Computed values

Calculations on AuZn16Ge8Si8As31 (space group P1) with r2SCANh yield a calculated bandgap energy of 0.90 eV.
With r2SCAN, we obtain for KLaCu2Sb2S6 (space group Pmn21) a volume of 23.9 A^3/atom.
Calculations on KAcSiO4 (space group Pnma) with r2SCAN yield a volume of 14.7 A^3/atom.
Calculations on MoCoB (space group Pnma) with r2SCAN yield a shear modulus μ of 195 GPa and a Young's modulus of 489 GPa.
With r2SCAN, we obtain for Mo3Si4 (110) (space group I4/mmm) an electron work function of 4.33 eV.
With PBEsol, we obtain for Li2Hf3N4 (0001) (space group R-3m) an electron work function of 2.62 eV.
Calculations on Cs8Zn11GeS16 (space group P1) with r2SCAN yield a volume of 26.3 A^3/atom.
Calculations on KPb7Mo8O32 (space group P-4) with HSE06 yield a volume of 15.0 A^3/atom.
Calculations on the (101) surface of NaCu2AsS4 (space group I-42m) with r2SCAN+rVV10 yield an IP of 4.56 eV.
Calculations on Ca3MgSi4O12 (space group Ia-3) with r2SCAN yield a net magnetization of 0.00 μB per atom.
With r2SCAN, we obtain for Rb2Sn2O3 (110) (space group I213) (remark: may be polar) an E_surf of 0.51 J/m².
Calculations on NbGaGe (010) (space group Cmcm) (slab: large) with the study of adsorption in BEEF-vdW (on RPBE's structures) yield a BEEF-vdW ensemble uncertainty in the H adsorption energy of 0.06 eV, a BEEF-vdW ensemble uncertainty in the N adsorption energy of 0.17 eV and a BEEF-vdW ensemble uncertainty in the adsorption energy difference between H and N of 0.14 eV.
Calculations on Ac4Al3CrO12 (space group Im-3m) (ion: H, by: interstitial, directions: 3) with r2SCAN (on a learned potential's structures, which DFT didn't relax again where its forces were small, with any size correction from that potential's own relaxations) yield a migration energy E_m for 3D diffusion of H_i of 0.24 eV.
With DD-r2SCANH with spin-orbit coupling, we obtain for ScTaO4 (space group I41md) a DD-r²SCANH E_g(min. direct) − E_g(fundamental) of 0.30 eV.
With r2SCAN, we obtain for USc6C6 (space group R-3) a shear modulus μ of 60 GPa and a Young's modulus of 156 GPa.
With HSE06, we obtain for Y2Hf2O7 pyrochlore a calculated bandgap energy of 4.80 eV.
With r2SCAN, we obtain for CeMgZr3N6 (space group Cmc21) a volume of 12.6 A^3/atom.
With r2SCAN, we obtain for YReB4 (space group Pbam) a net magnetization of 0.00 μB per atom.
With r2SCAN, we obtain for PtIr2O6 (111) (space group P42/mnm) an E_surf of 1.84 J/m².
Calculations on SbSe2 (space group C2/m) with r2SCAN+D4 yield a volume of 27.7 A^3/atom.
With r2SCAN+rVV10, we obtain for Ag (space group Cm) a volume of 17.6 A^3/atom. When Ag (Fm-3m) is measured, the volume is 16.87 Å³/atom (diffraction).
With r2SCAN, we obtain for Hf13N12Te12 (space group P2/m) a net magnetization of 0.00 μB per atom.
With r2SCAN, we obtain for YZnF5 (space group C2/c) a high-frequency dielectric constant ε_∞ (r2SCAN) of 2.21.
With r2SCAN, we obtain for TaMoSb (space group P4/nmm) a calculated bandgap energy of 0.00 eV.
With PBEsol, we obtain for Ni6Sn2C (space group Fm-3m) a calculated bandgap energy of 0.00 eV.
With r2SCAN, we obtain for A15 Mo3Ge an average energy of a set of vacancies of 2.03 eV.
Calculations on Ti3CH2 (space group R3m) with r2SCAN yield a shear modulus μ of 103 GPa and a Young's modulus of 255 GPa.
With the study of a molecule's splitting in DFT (r2SCAN, on a path from the gas that only a learned potential relaxed), we obtain for Sr2C2O (001) (space group Pnma) (remark: on (001)) a dissociative adsorption barrier of gas-phase NH3 (r2SCAN) of 0.00 eV.
With r2SCAN, we obtain for the (001) surface of Ti2Os (space group I4/mmm) an electron work function of 3.98 eV.
With r2SCAN, we obtain for Zr3Os2Hg2 (space group I4/mmm) a volume of 19.4 A^3/atom.
With r2SCAN, we obtain for Be2BPN4 (100) (space group I-4) an E_surf of 4.02 J/m².
With r2SCAN, we obtain for Ti2CoSi2 (space group C2/m) an average energy of a set of vacancies of 2.02 eV.